Simulation summary

With r²SCAN, we obtain for Ca3PtZn2 (Pnma) a rigidity modulus of 17 GPa and a Young's modulus of 46 GPa.
With r²SCAN, we obtain for zirconium titanate (P2_12_12, No. 18) a bulk modulus B of 208 GPa. Experimentally, ZrTiO4 (columbite-type (alpha-PbO2), disordered cations, Pbcn) has a bulk modulus of 144 GPa (ceramic, 300 K, high-pressure x-ray diffraction).